Computed values

crystal & symmetry & case & method & remark & result & experiment \\
\hline
ordered Mg0.25Hg0.25Zn0.5Se & No. 8 & - & DFT-HSE06 & - & calculated band gap 1.7 eV & - \\
germanium selenide & No. 166 & ultrathin sheet, 1 layer & HSE06+BSE & - & binding energy of the lowest direct exciton 0.861 eV; energy of the lowest bright exciton 2.373 eV & - \\
ScMnAl & Imma & neutral Mn-on-Al antisite, 36-atom cell & DFT-PBEsol & doubtful & density of states within about 0.4 eV of the Fermi level 1.001 states/eV per atom; spin polarisation near the Fermi level -3.56 %; net spin moment of the cell 3.756 μB; largest spin moment on one atom 1.701 μB & - \\
BiSbSeTe2 & - & ultrathin sheet & DFT-PBEsol & - & calculated widest gap near the Fermi level 0.622 eV; calculated gap between filled and empty levels 0.622 eV & - \\
In4P3As & I212121 & - & r²SCAN+SOC & doubtful: it includes the strain energy of another functional's geometry & formation energy -0.4 eV/atom & - \\
ordered Mg0.5Zn0.5S0.5Se0.5 & No. 6 & Ga_Zn defect (next to 1 S and 3 Se), 12.5% Ga & DFT-r2SCAN & - & net spin moment of the cell 0.921 μB; largest spin moment on one atom 0.259 μB & - \\
Pd3Te4 & No. 166 & (10-11) slab, 10.5 Å film & v2-sregTM & - & calculated band gap 0.0 eV & bulk Pd1.5Te2 (alloy): band gap = 0 eV (a metal, no gap) \\
TiTaZnC & No. 160 & - & DFT-r2SCAN & - & volume 14 Å³/atom & - \\
WB4 & Immm & - & DFT-PBEsol & - & bulk modulus 303 GPa & WB4 (hexagonal hP10, P63/mmc): bulk modulus = 262.5 GPa (single crystal, 295 K, single-crystal X-ray diffraction under pressure to 54 GPa) \\
PtCu & No. 141 & (001) slab, 3.8 Å film & DFT-HSE06 & - & calculated band gap 0.0 eV & - \\
Hf2CoCu3Al2 & P3m1 & - & DFT-r2SCAN & - & lattice constant a 4.132 Å; lattice constant c 7.978 Å & - \\
HfSSe & - & neutral Se-on-Hf antisite (next to 2 S and 4 Se) in a sheet, 36-atom cell & DFT (LDA) & - & electron affinity 5.2 eV & - \\
CoCu4 & - & (0001) film, about 10 Å thick ({111} on the underlying cubic axes) & LDA (VWN) & - & magnetic moment 0.3 μB/atom & - \\
Cd2HgSe3 & No. 4 & - & DFT-PBEsol & - & calculated gap between filled and empty levels 0.000 eV & - \\
ScInCrF6 & No. 5 & (100) slab, 11.6 Å film & DFT-HSE06 & - & electron affinity 2.1 eV & - \\
Nb3Ag2 & I4/mmm & (110) surface, 9.5 Å film & DFT-PBEsol & - & calculated band gap 0.0 eV & - \\
FeIr6Ga5 & No. 12 & Si_Ga defect (site 3 of 3), 1 in 10 & DFT-r2SCAN & - & density of states within about 0.4 eV of the Fermi level 0.522 states/eV per atom; spin polarisation near the Fermi level -20.18 %; net spin moment of the cell 8.412 μB; largest spin moment on one atom 3.338 μB & - \\
Hf2SnS6 & No. 162 & ultrathin sheet, 1 layer & TM & - & ionization potential 6.7 eV & - \\
Pt4CuGa & C2/m & (100) surface, 22.0 Å film & DFT-r2SCAN & - & mean distance to the nearest neighbour 2.610 Å; distance between the film's outermost nuclei 19.95 Å; shortest distance between two atoms 2.565 Å & - \\
pyrochlore lutetium pyrogermanate & - & Ga_Ge defect, 1 in 8 & BEEF-vdW & doubtful: it includes the strain energy of another functional's geometry & substitution energy 1.5 eV & - \\
γ-gallium selenide & - & vanadium incorporated on the Ga sublattice (site 2 of 2), 25% V & PBEsol+SOC & doubtful: the moment doesn't fit the electron count, so bands are partly filled on this k-mesh & net spin moment of the cell 2.176 μB; largest spin moment on one atom 2.059 μB; largest orbital moment on one atom, in size 0.036 μB & - \\
MgCuO2 & No. 67 & Au_Cu defect, 1 in 8 & DFT-r2SCAN & - & lattice constant a 6.110 Å; lattice constant b 8.298 Å; lattice constant c 3.059 Å; mean distance from the doped site to its 4 nearest neighbours 2.099 Å; change in volume per atom 3.465 % & - \\
Ti5MoC4Si2 & P3m1 & neutral Si vacancy (next to 6 Ti), 48-atom cell & DFT-r2SCAN & - & density of states within about 0.4 eV of the Fermi level 0.365 states/eV per atom & - \\
Zr3Nb2Sn3 & P63/mcm & Cd substituting for Sn, 1 in 12 & DFT-PBEsol & - & density of states within about 0.4 eV of the Fermi level 0.675 states/eV per atom & - \\
Rh2B & - & (001)-oriented film, about 8 Å thick, with Ru for the outermost Rh & DFT-HSE06 & - & work function 5.1 eV & - \\
Y2PdAg & No. 123 & neutral C_i defect, 32-atom cell & DFT-PBEsol & - & density of states within about 0.4 eV of the Fermi level 0.685 states/eV per atom & - \\
YMoO3 & No. 62 & - & DFT-PBEsol & not the ground state; doubtful & volume 12 Å³/atom & - \\
AuHS & Aem2 & sheet, 1 layer & r²SCAN+D3(BJ) & - & formation energy -0.1 eV/atom & - \\
BeSe & P-3m1 & As substituting for Se, 1 in 18 & r²SCAN+D3(BJ) & - & lattice constant a 3.622 Å; lattice constant c 6.401 Å; mean distance from the doped site to its 4 nearest neighbours 2.252 Å; change in volume per atom -0.229 % & - \\
LaPdNiSb2 & No. 129 & (100) slab, 9.1 Å film & DFT (LDA) & - & density of states within about 0.2 eV of the Fermi level 0.603 states/eV per atom & - \\
Sr2CaAl9 & No. 166 & neutral V_Al defect (site 3 of 3), 48-atom cell & DFT-HSE06 & - & density of states within about 0.4 eV of the Fermi level 0.343 states/eV per atom & - \\
HfTaN & P4/nmm & - & DFT-r2SCAN & - & formation energy -1.2 eV/atom & - \\